DFT results

With optB88-vdW, we obtain for La₂WS₆ (R-3) a volume of 22 Å³ per atom.
Calculations on Zn₂AsI (P-6m2) (pressure: 2 GPa) with DFT-PBE yield a volume of 22 Å³ per atom.
With PBE+D3(BJ), we obtain for CuSnO₂ (P4mm) (uniaxial strain ε = +1.5% along [001]) a volume of 15 Å³ per atom.
Calculations on Au₂AgIn₃Sn₆ (Cm) with DFT-PBE yield a volume of 26 Å³ per atom.
With DFT-PBEsol, we obtain for Mn₃Co₃Sn₂ (P-4m2) (ε_biax = -1.6% in the (001) plane) a volume of 13 Å³ per atom.
Calculations on SnGe₄SSe₄ (C2/m) (ε_biax = +1.5% in the (001) plane) with PET-OMAD-S (machine-learned potential) yield a volume of 22 Å³ per atom.
With MACE-MPA-0 (machine-learned potential), we obtain for Ba₃Zr₂TiO₉ (P4/mmm) (uniaxial strain ε = +1% along [110]) a volume of 15 Å³ per atom.
Calculations on MnRu₃ (P6₃/mmc) with DFT-PBEsol yield a volume of 13 Å³ per atom.
Calculations on rock salt InN with PET-OMat-S (machine-learned potential) yield a volume of 13 Å³ per atom. Experimentally, InN (P63mc) has a volume of 15.39 Å³/atom (diffraction).
Calculations on Fe₂CoNiB₂ (Cm) with DFT-PBEsol yield a volume of 9 Å³ per atom.
With DFT-PBEsol, we obtain for SrTiO₃ (P4mm) a volume of 12 Å³ per atom. In experiments on SrTiO3 (Pm-3m), the volume is 11.91 Å³/atom (diffraction).
Calculations on Rb₂PbCdCl₆ (P4/mmm) (pressure: 4.5 GPa) with DFT-PBE yield a volume of 30 Å³ per atom.
With GFN1-xTB (tight binding), we obtain for In₂GaP₃ (P3m1) a volume of 25 Å³ per atom.
Calculations on Pb2GeSn (P3m1) (at 3 GPa) with DFT-PBE yield a volume of 34 Å³ per atom.
Calculations on CdGa2S4 (Fd-3m) with PBEsol+D3 yield a volume of 19 Å³ per atom. In experiments on CdGa2S4 (I-4), the volume is 22.37 Å³/atom (diffraction).
Calculations on CrMoN₂ (P6₃/mmc) (ε_biax = +2.4% in the (0001) plane) with DFT-PBEsol yield a volume of 9 Å³ per atom.